Relaxed structures from a DFT study of AlSb (F-43m) with Te on 3.12% of the Sb sites (5.4×10²⁰ cm⁻³); periodic array of neutral dopants, at the undoped r2SCAN+rVV10 lattice

They can include metastable forms, forms that only their symmetry keeps from distorting, and reference structures, such as a clean host or a free molecule. Many lattices were held, and may come from another functional.

A doped cell (32 Al, 31 Sb and 1 Te atoms), relaxed in r2SCAN on the undoped crystal's lattice:
64
Lattice="12.3163 0 0 0 12.3163 0 0 0 12.3163" pbc="T T T"
Al 3.082 3.089 0.002
Al 9.24 3.077 0.007
Al 0.002 6.145 0.003
Al 6.163 6.154 0.006
Al 9.229 9.235 0.002
Al 6.173 12.315 0.003
Al 12.268 0.049 0.052
Al 3.134 9.184 0.053
Sb 1.557 1.54 1.544
Sb 7.702 1.538 1.543
Sb 4.623 4.617 1.543
Sb 10.779 4.615 1.543
Sb 1.529 7.692 1.545
Sb 7.7 7.695 1.542
Sb 4.625 10.79 1.545
Sb 10.778 10.759 1.544
Al 9.24 0.001 3.082
Al 0 3.077 3.082
Al 6.163 3.078 3.082
Al 3.087 6.154 3.083
Al 9.239 6.155 3.081
Al 0.003 9.234 3.092
Al 6.163 9.231 3.082
Al 3.083 12.315 3.092
Sb 4.624 1.539 4.621
Sb 10.777 1.539 4.619
Sb 1.543 4.615 4.621
Sb 7.7 4.618 4.619
Sb 4.624 7.694 4.62
Sb 10.779 7.693 4.621
Sb 1.542 10.775 4.62
Sb 7.702 10.774 4.621
Al 0.002 -0.001 6.148
Al 3.082 9.235 6.148
Al 6.162 0.001 6.159
Al 3.087 3.077 6.16
Al 9.238 3.079 6.158
Al -0.001 6.155 6.158
Al 6.163 6.155 6.16
Al 9.24 9.23 6.16
Sb 1.527 1.54 7.696
Sb 7.699 1.539 7.697
Sb 4.624 4.615 7.699
Sb 10.778 4.618 7.697
Sb 1.557 7.692 7.696
Sb 7.702 7.694 7.699
Sb 4.624 10.76 7.696
Sb 10.776 10.79 7.696
Al 3.133 0.049 9.188
Al 9.228 -0.001 9.238
Al 0.002 3.089 9.238
Al 6.163 3.077 9.235
Al 3.083 6.144 9.238
Al 9.24 6.154 9.235
Al 6.172 9.234 9.238
Al 12.267 9.184 9.187
Sb 4.625 1.54 10.794
Sb 10.777 1.541 10.762
Sb 1.542 4.617 10.778
Sb 7.702 4.616 10.779
Sb 4.625 7.692 10.763
Sb 10.777 7.692 10.794
Te 1.543 10.774 10.779
Sb 7.7 10.775 10.778
